Q: What does MACE-MPA-0 (machine-learned potential) give for PdBa₂F₆ (I4/mmm, No. 139) (remark: doubtful: it relaxed to a cell whose proportions differ from the given one's by over 8%)?
A: The volume is 16.9 Å³/atom.
In experiments on PdBa2F6 (Cmce), the volume is 18.02 Å³/atom (diffraction).

Task: estimate the r²SCAN result for Mg3Ni2PdGa3 (P-6) (+2% uniaxial strain along [11-20], other dimensions held).
Answer: mean distance to the nearest neighbour 2.596 Å, shortest distance from Ga to its first shell of neighbours 2.517 Å and longest distance from Ga to its first shell of neighbours 3.011 Å

Task: estimate the r²SCAN result for TaWGe2Si2 (C2/m) (at 2.5 GPa).
Answer: lattice constant a 8.723 Å, lattice constant b 3.281 Å, lattice constant c 6.578 Å, density 10.77 g/cm³, mean distance to the nearest neighbour 2.655 Å and mean distance from the Ta site to its 10 nearest neighbours 2.711 Å

Task: estimate the PBEsol+DMFT result for Ba3SrRh2O9 (P-3m1) (at 3 GPa).
Answer: largest lasting moment of a d shell in the paramagnet 1.145 μB and largest instantaneous moment of a d shell 1.780 μB